formula; space group; system; theory; remark; result; observed
TaV2Ni6Mg3; Cmmm; -; DFT-r2SCAN; -; "DOS within ~0.4 eV of EF 0.741 states/eV per atom; isotropic shear modulus μ (Hill approximation) 58.91 GPa; VRH-averaged elastic modulus E 154.3 GPa; Hill-averaged Poisson ratio 0.310; longitudinal wave velocity of the polycrystalline aggregate 5.334 km s⁻¹; polycrystalline transverse sound velocity 2.799 km s⁻¹"; -
Be3CdCu3S7; R3m; -; DFT-PBEsol; -; DOS within ~0.4 eV of EF 0.431 states/eV per atom; -
FeZn12; Im-3; -; HSE12s; -; "DOS within ~0.4 eV of EF 0.267 states/eV per atom; electron spin polarization in an energy window around EF 0.62 %; largest local magnetic moment (spin contribution) 3.136 μ_B"; -
KCoF3; P4/mmm; -; r2SCAN+rVV10; -; "DOS within ~0.4 eV of EF 0.697 states/eV per atom; largest local magnetic moment (spin contribution) 2.731 μ_B"; ordered moment = 3.33 μB (powder, for Co, neutron diffraction)
Al5Ga3N4As4; Cm; -; r2SCAN+D4; -; DOS within ~0.4 eV of EF 0.112 states/eV per atom; -
SiSbTe3; Cm; Cm order with 33% unlike pairs; rev-vdW-DF2; -; DOS within ~0.4 eV of EF 0.430 states/eV per atom; -
CrAu3; Pm-3m; spins up-up-down; DFT (LDA); -; "DOS within ~0.4 eV of EF 0.485 states/eV per atom; electron spin polarization in an energy window around EF 1.31 %; largest local magnetic moment (spin contribution) 3.582 μ_B; ΔE relative to the FM-initialised state 21.56 meV per Cr atom"; -
Pt5Se6Te4; P-3m1; -; EV93; -; DOS within ~0.4 eV of EF 0.352 states/eV per atom; -
Ag10Au2In3Bi; Pmmm; -; DFT-HSE06; -; DOS within ~0.4 eV of EF 0.244 states/eV per atom; -
Ba2TiRuO6; P4/mmm; P4/mmm order with 33% unlike pairs; DFT-r2SCAN; -; "DOS within ~0.4 eV of EF 0.356 states/eV per atom; ΔE relative to the Fm-3m configuration 31.86 meV per atom"; -
Nb2Ni; Fmmm; Fmm2 order; DFT-r2SCAN; -; "DOS within ~0.4 eV of EF 0.834 states/eV per atom; ΔE relative to the Fmmm configuration -0.003 meV per atom"; -
Ga5AlN4Sb2; P3m1; -; DFT-r2SCAN; -; DOS within ~0.4 eV of EF 0.180 states/eV per atom; -
Ag5Al6; Immm; at 3 GPa; DFT-PBEsol; -; DOS within ~0.4 eV of EF 0.311 states/eV per atom; -
ZrWN2; P-6; -; TPSS; -; DOS within ~0.4 eV of EF 0.174 states/eV per atom; -
Co4NiVS8; R3m; -; DFT-PBEsol; -; "DOS within ~0.4 eV of EF 0.515 states/eV per atom; electron spin polarization in an energy window around EF -6.24 %; largest local magnetic moment (spin contribution) 0.629 μ_B"; -
ScCoC; P42/mmc; no spin; WC; -; DOS within ~0.4 eV of EF 0.675 states/eV per atom; -
LaLu5Ru4Ni2; I4/mmm; -; DFT-r2SCAN; -; DOS within ~0.4 eV of EF 0.466 states/eV per atom; -
Sn6GeC5; P3m1; -; DFT-PBEsol; -; DOS within ~0.4 eV of EF 0.301 states/eV per atom; -
NbRu5CoAl5; I-4m2; -; DFT-r2SCAN; -; DOS within ~0.4 eV of EF 0.531 states/eV per atom; -
MgGeSbAs; P1; -; DFT-r2SCAN; -; "DOS within ~0.4 eV of EF 0.161 states/eV per atom; ΔE relative to the I212121 configuration 56.44 meV per atom"; -
Y5TiZn6; Immm; -; r2SCAN+D3(BJ); -; DOS within ~0.4 eV of EF 0.785 states/eV per atom; -
TaMoFe4; P-3m1; +2.4% biaxial strain in the (0001) plane; DFT-r2SCAN; -; "DOS within ~0.4 eV of EF 0.919 states/eV per atom; electron spin polarization in an energy window around EF 2.18 %; largest local magnetic moment (spin contribution) 2.470 μ_B"; -
ZrMnPt2; Pmmm; +1% biaxial strain in the (001) plane, other dimensions held; DFT-PBEsol; not the ground state; "DOS within ~0.4 eV of EF 0.857 states/eV per atom; largest local magnetic moment (spin contribution) 2.809 μ_B; energy relative to the unstrained structure 3.590 meV per atom; average of the two in-plane principal stresses (tension taken as positive) 3.733 GPa"; -
Ga3Al5N7Sb; P3m1; -; DFT (LDA); -; DOS within ~0.4 eV of EF 0.078 states/eV per atom; -
NbWMo2Si2Ge6; Imm2; -; v2-sregTM; -; DOS within ~0.4 eV of EF 0.291 states/eV per atom; -
Fe4CoNi15; P4/mmm; -2% uniaxial strain along [110]; DFT-r2SCAN; -; "DOS within ~0.4 eV of EF 0.703 states/eV per atom; electron spin polarization in an energy window around EF -60.17 %; largest local magnetic moment (spin contribution) 3.204 μ_B; energy relative to the unstrained structure 4.569 meV per atom; uniaxial tensile stress (negative in compression) -6.926 GPa"; -
Pd8Sn2Bi; C2/m; +0.8% uniaxial strain along [100]; DFT-HSE06; -; "DOS within ~0.4 eV of EF 0.331 states/eV per atom; energy relative to the unstrained structure 0.178 meV per atom; uniaxial tensile stress (negative in compression) 0.521 GPa"; -
V3WTi2C6; C2/m; -; DFT-PBEsol; -; DOS within ~0.4 eV of EF 0.419 states/eV per atom; -
CrGaBr2F; P4/mmm; no spin; TASK; -; DOS within ~0.4 eV of EF 0.951 states/eV per atom; -
TaMnNiRh; I-4m2; +1.5% uniaxial strain along [001]; DFT-HSE06; doubtful: it relaxed to a cell whose proportions differ from the given one's by over 8%; "DOS within ~0.4 eV of EF 0.320 states/eV per atom; largest local magnetic moment (spin contribution) 4.253 μ_B; energy relative to the unstrained structure 1.984 meV per atom; uniaxial tensile stress (negative in compression) 3.102 GPa"; -
CsPdAu3C6N6; P312; -; vdW-DF2; doubtful: the average over energy may be far from the value at the Fermi level itself, and can even change the other way; DOS within ~0.4 eV of EF 0.330 states/eV per atom; -
MgZn2Te3; P-3m1; -; DFT-r2SCAN; -; DOS within ~0.4 eV of EF 0.336 states/eV per atom; -